[DFT-LDA] KPbIClBr (Pmmm): cell volume per atom = 39 A^3/atom
[GGA-PBE] TiVO4 (Pc), (001) plane strained biaxially by +0.75%: cell volume per atom = 11 A^3/atom
[GGA-PBEsol] Au2CdSiSe4 (I-4): volumetric mass density = 7.118 g/cc, average distance from each atom to its closest neighbor = 2.426 Å, lattice parameter a = 5.861 Å, c-axis lattice parameter = 11.55 Å, average nearest-neighbor distance at the 4-coordinate Au site = 2.581 Å
[DFT-LDA] In2Al2NAs3 (R3m): heat of formation = -0.2 eV atom⁻¹
[GGA-PBEsol] IrPt2PdSi4 (Pm), under uniaxial strain of -1.5% in the [010] direction: DOS near EF (about ±0.2 eV) = 0.236 states/eV per atom, strain energy per atom = 1.541 meV atom⁻¹, σ (uniaxial, tension positive) = -2.140 GPa
[PET-OMat-S (machine-learned potential)] K2IBr (P4/mmm) (remark: without LO-TO splitting): highest optical phonon frequency at Γ = 120 1/cm
[PBE+SOC] AlPt2 (I4/mmm): DOS near EF (about ±0.2 eV) = 0.382 states/eV per atom
[GFN1-xTB (tight binding)] In2PAs (R3m): bulk elastic modulus = 60 GPa
[DFT-LDA] BaAl2TiO6 (P4/mmm): directional harmonic mean hole mass ⟨1/mh*⟩⁻¹ = 1.764 m_e
[r2SCAN+rVV10] zirconia (ZrO2) (Fm-3m): cell volume per atom = 11 A^3/atom; vs measured: volume 11.34 Å³/atom (diffraction)
[GGA-PBEsol] Al4PAs2Sb (Pm): volumetric mass density = 3.594 g/cc, average distance from each atom to its closest neighbor = 2.447 Å
[GGA-PBEsol] half-Heusler NbCoSb (F-43m), +1.6% biaxial strain in the (001) plane: volumetric mass density = 8.681 g/cc, average distance from each atom to its closest neighbor = 2.572 Å, minimum distance from Co to its nearest neighbors = 2.572 Å, distance from cobalt to the furthest atom in its first coordination sphere = 2.572 Å, lattice strain perpendicular to the (001) planes = -1.207 %; vs measured: unstrained NbCoSb (half-Heusler, F-43m): density 8.866 g/cm³ (polycrystal, from lattice constant, hot pressed at 1100 C, X-ray density)
[LDA+SOC] rock-salt SnS (Fm-3m) (remark: without LO-TO splitting): highest optical phonon frequency at Γ = 70 1/cm
[GGA-PBEsol] ilmenite lithium niobate, (0001) plane strained biaxially by -2.4%: lowest optical phonon frequency at Γ (imaginary shown as negative) = 171.3 1/cm
[GGA-PBEsol] Zn2SeTe (R-3m) (remark: without LO-TO splitting): highest optical phonon frequency at Γ = 187 1/cm
[PET-MAD-S 1.6 (machine-learned potential)] Ta3V7C6 (P-62m): G_VRH = 125.7 GPa, E_Hill = 321.4 GPa, elastic tensor component C11 = 463.1 GPa, elastic tensor component C12 = 170.0 GPa, elastic tensor component C13 = 121.6 GPa, elastic tensor component C33 = 434.4 GPa
[r2SCAN+SOC] zinc tin antimonide (ZnSnSb2) (P-4m2): lowest optical phonon frequency at Γ (imaginary shown as negative) = 47.68 1/cm
[revPBE] galena (lead sulfide) (Fm-3m): polycrystalline longitudinal elastic wave velocity vl = 3.495 km s⁻¹, transverse sound velocity vt of the polycrystalline aggregate = 2.008 km s⁻¹, Debye temperature derived from elastic moduli = 219.4 K; vs measured: longitudinal speed of sound 3460 m/s, or 3.46 km/s (NaCl type), transverse speed of sound 1910 m/s (NaCl type), Debye temperature 225 K (cubic NaCl, calorimetric, three-dimensional Debye fit, 50 K to room temperature)
[BLYP] PbPSe3, 2D slab: heat of formation = -0.4 eV atom⁻¹
[rev-vdW-DF2] Sr2AlBiO6 (Fm-3m), 6 GPa (remark: doubtful): directional harmonic mean hole mass ⟨1/mh*⟩⁻¹ = 0.958 m_e
[GGA-PBE] beta-tridymite SiO2 (P63/mmc), -1% biaxial strain in the (11-20) plane: lattice parameter a = 5.280 Å, c-axis lattice parameter = 8.573 Å, volumetric mass density = 1.909 g/cc, average distance from each atom to its closest neighbor = 1.618 Å, minimum distance from Si to its nearest neighbors = 1.615 Å, distance from silicon to the furthest atom in its first coordination sphere = 1.622 Å; vs measured: unstrained SiO2 (high tridymite, P63/mmc): density 2.2 g/cm³ (high-temperature form); unstrained SiO2 (α-tridymite, P63/mmc): a = 5.01, c = 8.18 Å (hexagonal cell)
[r²SCAN] MgRh6P4 (P-6m2): DOS near EF (about ±0.4 eV) = 0.412 states/eV per atom
[GGA-PBEsol] Ba3Ti2SnO9 (Cmmm), (010) plane strained biaxially by -0.75%: strain energy per atom = 1.834 meV atom⁻¹, average in-plane stress (tensile positive) = -2.763 GPa
[GGA-PBE] CSi2O6 (C222) (remark: doubtful): directional harmonic mean hole mass ⟨1/mh*⟩⁻¹ = 2.408 m_e
[LAK] Mn6RuPtN2 (P4/mmm): net spin moment = 2.0 Bohr magnetons per atom
[PET-OMat-S (machine-learned potential)] MnCo2Pd (P4mm), under uniaxial strain of +1% in the [110] direction: cell volume per atom = 13 A^3/atom
[r2SCAN+D3(BJ)] Hf2ZrS5Se (P3m1), (0001) plane strained biaxially by -0.75%: lattice parameter a = 3.630 Å, c-axis lattice parameter = 17.79 Å, volumetric mass density = 5.625 g/cc, average distance from each atom to its closest neighbor = 2.552 Å, minimum distance from S to its nearest neighbors = 2.523 Å, distance from sulfur to the furthest atom in its first coordination sphere = 2.554 Å
[PBE+U] Li4TiCr3O8 (C2/m): lattice parameter a = 10.18 Å, b-axis lattice constant = 5.958 Å, c-axis lattice parameter = 5.945 Å, lattice angle β of the conventional cell = 124.9 deg
[GGA-PBE] RuMo2Al (Fm-3m): DOS near EF (about ±0.2 eV) = 1.252 states/eV per atom, average electron speed at the Fermi level = 3.392 10⁵ m/s
[r²SCAN] Y3Al2BN6 (P3m1): cell volume per atom = 14 A^3/atom
[MACE-MPA-0 (machine-learned potential)] SnTiO3 (Imma): heat of formation = -2.4 eV atom⁻¹
[GLLB-SC] zinc-blende gallium phosphide (F-43m), 3 GPa: effective mass of electrons = 0.31 m_e; vs measured: GaP (F-43m): electron mass 0.25 m_e (n-type, cyclotron mass, B along [100], pulsed-field cyclotron resonance)